Simulation summary

Experiment gives Ca4Al6O13 (I-43m) a density of 2.5 g/cm³ (sodalite type, single crystal, directly measured density). Calculations on sodalite-type Ca4Al6O13 with r2SCAN meta-GGA yield a theoretical density of 2.59 g cm⁻³, an E_compound − E_competing phases of 38 meV/atom and a cohesive energy of the solid of 6.19 eV/atom. Calculations on Lu12Y11MoO26(O2)11 [Cm] with HSEsol (remark: the magnetic order is undecided) yield a magnetic moment per atom of 0.01 μ_B/atom. Calculations on triclinic Ca12PtV7O32 [P1, no. 1] with r2SCAN meta-GGA yield an atomic volume of 12.8 Å³/atom. Calculations on monoclinic ordered ZnSiAs0.5P1.5 [C2, no. 5] with r2SCAN meta-GGA yield an atomic volume of 19.5 Å³/atom. With GGA-PBEsol, we obtain for Ba2PdGe3 [Fmmm] a rigidity modulus of 30 GPa and a Young modulus of 76 GPa. With r2SCAN meta-GGA, we obtain for trigonal TlIn11(PF6)12 [P-3m1, no. 164] a formation energy from the elements of -2.63 eV/atom. Calculations on orthorhombic BaNpO4 [Pbcm, no. 57] with HSE06 hybrid DFT yield a maximum local moment m_max of 0.88 μB, a volume magnetization μ_0M of 0.00 T and an energy change from FM to the most stable non-FM ordering of -3 meV per magnetic atom. Measurements on ZrTe3 (P21/m) find a volume of 28.95 Å³/atom (293 K, diffraction). Calculations on monoclinic ZrTe3 [P21/m, no. 11] with r2SCAN+rVV10 yield an atomic volume of 29.5 Å³/atom. Experimentally, ThNCl (P4/nmm) has a band gap of 3.79 eV (UV-vis diffuse reflectance). Calculations on rhombohedral ThNCl [R-3m, no. 166] with HSE06 hybrid DFT yield a computed lowest direct bandgap of 3.03 eV and a computed fundamental gap including spin–orbit effects of 2.97 eV. With r2SCAN+rVV10, we obtain for the (110) surface of Li2In2SiS6 [Cc] a surface formation energy of 0.49 J/m^2. With r2SCAN meta-GGA, we obtain for rhombohedral Hf4C3N [R-3m, no. 166] a theoretical density of 12.89 g cm⁻³, an E_compound − E_competing phases of 8 meV/atom, a cohesive energy of the solid of 7.98 eV/atom and a DOS(E_F) of 0.14 per eV per atom. With G0W0@r2SCAN (with r2SCAN's spin-orbit coupling added), we obtain for trigonal Bi4GeS7 [P-3m1, no. 164] a computed minimum direct band gap (G0W0+SOC) of 0.75 eV and a computed E_g,dir − E_g (G0W0+SOC) of 0.03 eV. With r2SCAN meta-GGA, we obtain for TiNiAs2 [Pnma] a theoretical density of 7.07 g cm⁻³, an E_compound − E_competing phases of 41 meV/atom, a cohesive energy of the solid of 4.42 eV/atom and a DOS(E_F) of 0.49 per eV per atom. With r2SCAN+D3, we obtain for CdI2-type SiS2 [P-3m1, no. 164] (orbitals: S Si) a computed difference between the minimum direct gap and the fundamental band gap of the freestanding monolayer of 0.64 eV, an IP of the freestanding monolayer of 6.74 eV, a work function difference ΔΦ between the two faces of a free-standing layer of 0.00 eV, a computed bulk-to-monolayer band-gap widening of 0.05 eV and an areal magnetization of an isolated monolayer of 0 μB per nm². With r2SCAN meta-GGA, we obtain for the (100) surface of Ti7SiO16 [Pc] a surface formation energy of 1.09 J/m^2. With r2SCAN meta-GGA, we obtain for BaGa(BO3)F2 [P63/m] a theoretical density of 5.08 g cm⁻³, an E_compound − E_competing phases of -17 meV/atom and a cohesive energy of the solid of 5.72 eV/atom.